Calculated properties

A Ti-on-Lu substitution (Ti_{Lu}) in B2LuO6Sc (R-3, No. 148) (1 out of 4) was studied in GGA-PBE, where its lattice constant a equals 4.850 Å, its lattice constant c equals 15.76 Å, its mean distance from the doped site to its 6 nearest neighbours equals 2.131 Å and its change in volume per atom equals -2.188 %.
A Cu-on-Mg substitution (Cu_{Mg}) in CdMgO6Sn2 (R3, No. 146) (1 out of 4) was studied in GGA-PBE, where its lattice constant a equals 5.460 Å, its lattice constant c equals 14.64 Å, its mean distance from the doped site to its 6 nearest neighbours equals 2.184 Å and its change in volume per atom equals 0.155 %.
Within PBE+D3(BJ), Br substituting for Se in SiSeS (Pban) (1 in 16) is found to have a lattice constant a of 5.655 Å, a lattice constant b of 9.627 Å, a lattice constant c of 11.47 Å, a mean distance from the doped site to its 2 nearest neighbours of 2.671 Å and a change in volume per atom of 1.055 %.
Substitutional P (P_{C}) in a sheet of C (1 out of 32) was studied in GGA-PBEsol, where its lattice constant a equals 2.472 Å, its height between the outermost atoms equals 1.256 Å, its mean distance from the doped site to its 3 nearest neighbours equals 1.751 Å and its change in area per atom equals 1.059 %.
P substituting for Te in trigonal Te (P3221) (1 in 27) was studied in PBE+D3(BJ), where its lattice constant a equals 4.273 Å, its lattice constant c equals 5.861 Å, its mean distance from the doped site to its 2 nearest neighbours equals 2.618 Å and its change in volume per atom equals -1.918 %.
Within DFT-LDA, an O-on-N substitution (O_{N}) (site 1 of 4) in AlHfN3Ti3 (P-3m1, No. 164) (16.7% O substitution) is found to have a lattice constant a of 2.979 Å, a lattice constant c of 23.72 Å, a mean distance from the doped site to its 6 nearest neighbours of 2.206 Å and a change in volume per atom of -0.099 %.
Al3As2Ga2P3 (R3m, No. 160) was studied in GGA-PBE, where its lattice constant a equals 3.958 Å, its lattice constant c equals 48.48 Å, its density equals 3.507 g/cm³, its mean distance to the nearest neighbour equals 2.407 Å and its shortest distance between two atoms equals 2.383 Å.
Ge substituting for Al in Zr6AlSn (Pm-3) (1 in 4) was studied in r2SCAN meta-GGA, where its lattice constant a equals 5.581 Å, its mean distance from the doped site to its 12 nearest neighbours equals 3.088 Å and its change in volume per atom equals -0.494 %.
A Ga-on-Al substitution (Ga_{Al}) in AlO3Sc (R32, No. 155) (1 out of 8) was studied in r2SCAN meta-GGA, where its lattice constant a equals 5.086 Å, its lattice constant c equals 13.63 Å, its mean distance from the doped site to its 6 nearest neighbours equals 2.018 Å and its change in volume per atom equals 0.798 %.
Within GGA-PBE, Pb4S3Te (C2/m, No. 12) is found to have a lattice constant a of 14.43 Å, a lattice constant b of 4.345 Å, a lattice constant c of 7.520 Å, a density of 7.528 g/cm³, a mean distance to the nearest neighbour of 3.038 Å and a β of the conventional cell of 99.89 °.
AgAlCu (C2/m, No. 12) was studied in GGA-PBEsol, where its lattice constant a equals 13.73 Å, its lattice constant b equals 2.897 Å, its lattice constant c equals 4.554 Å, its density equals 7.592 g/cm³, its mean distance to the nearest neighbour equals 2.584 Å and its β of the conventional cell equals 106.6 °.
A P-on-N substitution (P_{N}) (site 2 of 2) in CN2Nb4 (I-4m2, No. 119) (1 out of 10) was studied in GGA-PBEsol, where its lattice constant a equals 4.424 Å, its lattice constant c equals 8.740 Å, its mean distance from the doped site to its 6 nearest neighbours equals 2.365 Å and its change in volume per atom equals 2.608 %.
Hf2N6Nb3Ti (P3m1, No. 156) was studied in r2SCAN meta-GGA, where its lattice constant a equals 3.018 Å and its lattice constant c equals 16.39 Å.
PtPdSi2 (P21/m) was studied in DFT-LDA, where its lattice constant a equals 5.521 Å, its lattice constant b equals 3.553 Å, its lattice constant c equals 5.937 Å, its density equals 10.20 g/cm³, its mean distance to the nearest neighbour equals 2.413 Å and its β of the conventional cell equals 90.12 °.
AlCHfNb (P-3m1, No. 164) was studied in r2SCAN meta-GGA, where its lattice constant a equals 3.185 Å and its lattice constant c equals 14.13 Å.
Within PBE+D3(BJ), a Ta-on-Hf substitution (Ta_{Hf}) (site 3 of 3) in Hf3S3Se5Zr (P3m1, No. 156) (1 out of 9) is found to have a lattice constant a of 3.648 Å, a lattice constant c of 23.81 Å, a mean distance from the doped site to its 6 nearest neighbours of 2.552 Å and a change in volume per atom of -1.441 %.
A N-on-C substitution (N_{C}) in 3C-CGe (1 out of 16) was studied in GGA-PBE, where its lattice constant a equals 4.602 Å, its mean distance from the doped site to its 4 nearest neighbours equals 2.041 Å and its change in volume per atom equals -0.199 %.
A free-standing 2D crystal of PtSe2 was studied in GGA-PBE, where its lattice constant a equals 3.747 Å and its height between the outermost atoms equals 2.616 Å.
B1 BiY was studied in GGA-PBE, where its lattice constant a equals 6.332 Å, its density equals 7.794 g/cm³, its mean distance to the nearest neighbour equals 3.166 Å and its mean distance from Bi to its 6 nearest neighbours equals 3.166 Å. When BiY (Fm-3m) is measured, a = 6.256 Å (NaCl type).
Within PBE+D3(BJ), rhombohedral Bi2Se3 is found to have a lattice constant a of 4.148 Å, a lattice constant c of 28.30 Å, a density of 7.736 g/cm³, a mean distance to the nearest neighbour of 2.903 Å and a mean distance from Se to its 3 nearest neighbours of 2.930 Å. When it is measured, a = 4.14 Å and the density is 7.51 g/cm³ (298 K).
Within GGA-PBEsol, Rh3Te2 (Cmcm) (remark: doubtful) is found to have a lattice constant a of 3.696 Å. Measurements on it find a = 3.697, b = 12.446, c = 7.694 Å (diffraction, on the paper's own axes).
Within GGA-PBE, S substituting for N (site 4 of 4) in ScAl5N6 (R3) (1 in 12) is found to have a lattice constant a of 5.661 Å, a lattice constant c of 15.37 Å, a mean distance from the doped site to its 4 nearest neighbours of 2.367 Å and a change in volume per atom of 5.303 %.
rock-salt SZn was studied in GGA-PBEsol, where its lattice constant a equals 5.017 Å, its density equals 5.126 g/cm³, its mean distance to the nearest neighbour equals 2.508 Å and its mean distance from S to its 6 nearest neighbours equals 2.508 Å. As measured, SZn (phase not stated) has a density of 4.08 g/cm³ (CVD).
Within GGA-PBEsol, an As-on-Ge substitution (As_{Ge}) in GeSi5 (P2/m, No. 10) (1 out of 4) is found to have a lattice constant a of 6.691 Å, a lattice constant b of 3.864 Å, a lattice constant c of 9.451 Å, a mean distance from the doped site to its 4 nearest neighbours of 2.450 Å and a change in volume per atom of -0.330 %.
ClFHNa (R3m, No. 160) was studied in GGA-PBE, where its lattice constant a equals 4.074 Å, its lattice constant c equals 15.93 Å, its density equals 1.707 g/cm³, its mean distance to the nearest neighbour equals 1.604 Å and its shortest distance between two atoms equals 1.019 Å.
Within PBE+D3(BJ), a Te-on-S substitution (Te_{S}) in SSeW (R3m, No. 160) (1 out of 12) is found to have a lattice constant a of 3.233 Å, a lattice constant c of 18.90 Å, a mean distance from the doped site to its 3 nearest neighbours of 2.697 Å and a change in volume per atom of 2.296 %.
GeSi3Ti2 (P2/c, No. 13) was studied in r2SCAN meta-GGA, where its lattice constant a equals 4.837 Å, its lattice constant b equals 8.327 Å, its lattice constant c equals 4.932 Å and its β of the conventional cell equals 119.3 °.
Pb substituting for Na (site 2 of 2) in Na2TaNbO6 (R3) (1 in 6) was studied in GGA-PBE, where its lattice constant a equals 5.605 Å, its lattice constant c equals 13.80 Å, its mean distance from the doped site to its 6 nearest neighbours equals 2.693 Å and its change in volume per atom equals 2.029 %.
PbFCl (P63/mmc) was studied in GGA-PBE, where its lattice constant a equals 4.250 Å and its lattice constant c equals 8.322 Å.
AlN4Sc2Y (C2/m, No. 12) (biaxially strained by +1% in the (100) plane, i.e. {0001} in hexagonal notation) was studied in GGA-PBE, where its lattice constant a equals 10.58 Å, its lattice constant b equals 3.231 Å and its lattice constant c equals 5.647 Å.
A P-on-Sb substitution (P_{Sb}) (next to 2 Fe, 1 Os and 3 Sb) in AsFeOsSb3 (Pm, No. 6) (8.33% P substitution) was studied in GGA-PBEsol, where its lattice constant a equals 5.683 Å, its lattice constant b equals 3.107 Å, its lattice constant c equals 6.377 Å, its mean distance from the doped site to its 6 nearest neighbours equals 2.636 Å and its change in volume per atom equals -2.204 %.
GeMg2O6Sn (R3, No. 146) was studied in GGA-PBE, where its lattice constant a equals 5.181 Å and its lattice constant c equals 13.92 Å.